Calculated properties

According to PBE+D3(BJ), a sheet of InSbSeTe2 [No. 160] (1 layer) has a formation energy of -0.1 eV per atom.
According to PBE, Mg3Ru2 [No. 213] has a mean density of states in a window of roughly ±0.4 eV centred on EF of 0.527 states/eV per atom.
According to optB88-vdW, RhSn [No. 198] has a mean density of states in a window of roughly ±0.2 eV centred on EF of 0.287 states/eV per atom.
Experiment gives GaP (F-43m) a volume of 20.24 Å³/atom (diffraction). At the PBE level, zinc-blende GaP shows a V/N of 21 Å³ per atom.
According to HSEsol, Ga4TeSe3 [No. 10] has a computed lowest direct bandgap of 1.239 eV.
At the r²SCAN+rVV10 level, a sheet of CrBr2 [No. 12] (2 layers) (remark: not the ground state) shows a cleavage energy of 0.2 J/m2.
According to PET-OMat-S (machine-learned potential), the MnSiSb2(11-20) surface [No. 156] (4.0 Å film) has a surface energy per unit area of 0.4 J/m2.
At the PBE level, a substitutional F impurity at the N site (site 2 of 4) in TaNb6N7 [No. 187] (14.3% F) (remark: doubtful) shows a net μ_spin per cell of 0.139 μ_B and a maximum atom-resolved spin moment of 0.062 μ_B.
According to r²SCAN, a neutral vacant Si site in WSiC2 [No. 160] (28-atom cell) has a mean density of states in a window of roughly ±0.4 eV centred on EF of 0.343 states/eV per atom.
At the PBE level, the PtSeTe(11-20) surface [No. 156] (7.8 Å film) (remark: doubtful) shows a mean density of states in a window of roughly ±0.2 eV centred on EF of 0.666 states/eV per atom.
At the LDA level, the FeCoNi(100) surface [No. 107] (5.0 Å film) shows a mean density of states in a window of roughly ±0.2 eV centred on EF of 1.313 states/eV per atom, a spin polarisation in the vicinity of the Fermi level of -73.06 % and a maximum atom-resolved spin moment of 2.892 μ_B.
According to PBEsol, a substitutional Nb impurity at the Ta site (site 1 of 2) in Ta3Ti2C5 [No. 12] (16.7% Nb) has a unit-cell parameter a of 10.29 Å, a lattice constant b of 3.106 Å, a c lattice constant of 7.609 Å, an average of the 6 shortest interatomic distances from the doping site of 2.211 Å and a change in average atomic volume of -0.012 %.
According to rev-vdW-DF2, a neutral S-on-Se antisite defect (site 7 of 7) in W3MoSSe7 [No. 156] (36-atom cell) has a computed maximum gap around the Fermi energy of 0.808 eV and a computed gap between the highest occupied and lowest unoccupied levels of 0.808 eV.
At the PBE level, Ag4Al3InTe8 [C2] shows a computed band gap Eg of 0.7 eV.
According to SevenNet-l3i5 (machine-learned potential), the Ga4As3Sb(010) surface [No. 8] (6.1 Å film) has a surface energy per unit area of 0.5 J/m2.
Experiment gives MgSnO3 (phase not stated) an optical gap of 3.38 eV (film, direct allowed, spray-deposited from 1:1 Mg:Sn solution, annealed at 500 C, Tauc plot). According to r²SCANh, MgSnO3 [No. 155] has a computed band gap Eg of 3.5 eV.